Calculated properties

- YOsH6 (R-3m): HSE06 hybrid DFT (remark: doubtful: it includes the strain energy of another functional's geometry) formation energy from the elements -0.2 eV per atom
- LuAl3O6 (R3): DFT (PBEsol) direction-averaged hole mass m_h (harmonic mean) 2.368 m0, shear modulus (VRH average) 107.5 GPa, E_VRH 273.4 GPa, c11 386.9 GPa, c12 167.6 GPa, c13 101.8 GPa
- SiO2 (R32): OFR2 theoretical E_g^dir 5.578 eV [observed: SiO2 (P42/mnm): optical gap 8.75 eV (single crystal, 290 K, optical absorption threshold)]
- Ga2SSe2 (Imm2): r2SCAN meta-GGA mean atomic volume 24 A^3/atom
- PdNiSi2 (Cm): DFT (PBEsol) density of states within about 0.2 eV of the Fermi energy 0.430 states/eV per atom, Fermi velocity averaged over the Fermi surface 5.781 10⁵ m/s, shear modulus (VRH average) 36.71 GPa, E_VRH 102.5 GPa, Drude ħω_p (rms average over x, y and z) 5.913 eV, direction-averaged ρλ 9.372 10⁻¹⁶ Ω m²
- Sc3AlO (Pm-3m): MACE-MPA-0 (machine-learned potential) lowest zone-centre optic mode frequency (negative when imaginary) 147.6 1/cm
- In3Ga3Sb2P4 (Cm), under biaxial strain of +0.8% in the (001) plane: r2SCAN meta-GGA longest center-to-vertex distance in the Sb coordination polyhedron 2.829 Å, strain along the (001) plane normal -0.625 %
- CaPd2Ga3 (P6/mmm): HSE06 hybrid DFT c33 194.3 GPa, c44 46.63 GPa, Hill-averaged Poisson ratio 0.296, polycrystalline P-wave velocity 4.687 km/s, transverse elastic wave velocity in the polycrystal 2.523 km/s, θ_D^el 320.4 K
- 4H-carborundum (P63mc), under biaxial strain of +1.5% in the (10-10) plane: DFT (PBEsol) theoretical electronic band gap 1.9 eV [observed: unstrained SiC (4H, P63mc): band gap 3.23 eV (indirect)]
- CsRbGeCl4 (I4mm), -1% [110] uniaxial strain: DFT-LDA strain energy E_s 0.258 meV per atom, uniaxial stress (+ tensile, − compressive) -0.281 GPa
- Ca2SrSn2O7 (I4/mmm): HSE06+BSE BSE refractive index at 589 nm 1.960
- K3YLu2Te6 (C2/m): HSE06 hybrid DFT (remark: doubtful) average electron effective mass 0.46 m0